Calculated properties

tetragonal Ge1 Si1 Te2 Ti2 (P$\bar{4}$m2, #115) by DFT (LDA) → N(E) within ~0.4 eV of E$_{F}$ 0.340 states/eV per atom
cubic Ga4 Mn1 (Im$\bar{3}$m, #229), under biaxial strain of +2% in the (111) plane, other dimensions fixed by DFT (r2SCAN) → N(E) within ~0.4 eV of E$_{F}$ 0.258 states/eV per atom, highest Γ-point phonon frequency of the simulation cell 332.9 cm^-1, largest local spin magnetic moment μ$_{spin}$ 2.162 μ_B, total energy per atom referenced to zero strain 9.104 meV/atom, average in-plane normal stress (+ tensile, − compressive) 3.992 GPa [measured: Ga4 Mn1 (Im-3m): ordered moment 0.8 μB (for Mn, at 1.5 K, by neutron powder diffraction, on a polycrystal)]